r2SCAN+U predicts that Li2MnTiO4 in C2 has a cell volume per atom of 9.6 A^3/atom.
HSE predicts that RbCuC2 in P4/mmm has a cell volume per atom of 25.6 A^3/atom. When it is measured, the volume is 24.47 Å³/atom (diffraction).